GFN1-xTB (tight binding) run on AlAs (aluminum arsenide) finished: volume = 21.7 A^3/atom; vs observed: volume = 22.67 Å³/atom (diffraction)
DFT-PBEsol run on CrTi3ZrN5 (chromium titanium zirconium nitride) (space group I4mm, No. 107), -0.8% biaxial strain parallel to (001) finished: volume = 9.6 A^3/atom
DFT-PBEsol run on Pb2GeSiO8 (space group P3m1) finished: volume = 24.6 A^3/atom
DFT-PBEsol run on Sn3SiC4 (space group P-43m, No. 215) finished: volume = 14.3 A^3/atom